crystal  space group  functional  formation energy from the elements [eV/atom]  lab value
C22H12N2O2S  P-1, no. 2  r2SCAN+rVV10  -0.03  -
Eu2GaO3F  P4/nmm  DFT-r2SCAN  -2.94  -
Cs2HgNpBr6  Pmmn, no. 59  r2SCAN+U  -1.66  -
HgIn2NpCl6  R3, no. 146  r2SCAN+U  -1.41  -
ZnIn2Te4  I-42m, no. 121  r2SCAN+rVV10  -0.47  -
Ti2N2F  I4/mmm  DFT-r2SCAN  -2.33  -
Sc3Ni4Ge4  Immm, no. 71  DFT-r2SCAN  -0.68  -
Ti2Rh2Sn  P4/mbm, no. 127  DFT-r2SCAN  -0.70  -
Mg3FeO6  R-3, no. 148  r2SCAN+U  -2.08  -
Gd3CoNi  C2/m  DFT-r2SCAN  -0.14  -
RuCuZn2  P4/mmm, no. 123  DFT-r2SCAN  -0.14  -
Ba6Bi2PN  P21/c  r2SCAN+rVV10  -1.09  -
Sr2Sn3  P4/mbm, no. 127  DFT-r2SCAN  -0.63  -
Rh4Pt5Zn  P4/mmm, no. 123  DFT-r2SCAN  -0.13  -
MgPd2Ga  Fm-3m, no. 225  DFT-r2SCAN  -0.71  -
Ta5VRu4  P4/mmm  DFT-r2SCAN  -0.35  -
MoCuP2  P6_3/mmc, no. 194  DFT-r2SCAN  -0.34  -
La2Ni2InAl  Cm  DFT-r2SCAN  -0.54  -
MgTi8S16  P-3m1  r2SCAN+rVV10  -1.56  -
Sr2GaAl7  P-4m2, no. 115  DFT-r2SCAN  -0.28  -
Sc3NiGa3  C2/m, no. 12  DFT-r2SCAN  -0.67  -
Li3PaTi2Te6  C2/m, no. 12  r2SCAN+rVV10  -1.01  -
cubic perovskite NaNbO3  -  DFT-r2SCAN  -2.71  NaNbO3 (orthorhombic perovskite, Pbcm): formation enthalpy = -1299 kJ/mol (powder, 298 K, oxide melt solution calorimetry with thermochemical cycle)
TaNb3Ir4  Pmma  DFT-r2SCAN  -0.58  -
Ca2RhGe2  C2/m, no. 12  DFT-r2SCAN  -0.79  -
TaFe3Ni12  P4/mmm, no. 123  DFT-r2SCAN  -0.16  -
KCa2Cd2Sb3  Pnma, no. 62  r2SCAN+rVV10  -0.80  -
Ca2Mn2C2N  C2/m, no. 12  DFT-r2SCAN  -0.41  -
Na3NiSiO4(CO3)  P2_1/m, no. 11  r2SCAN+U  -2.02  -
VFe2Ni  R-3m, no. 166  DFT-r2SCAN  -0.04  -
Ba3Mg7Au4  C2/m, no. 12  DFT-r2SCAN  -0.47  -
Ra2NpO2(PO4)2  C2/m, no. 12  DFT-r2SCAN  -3.02  -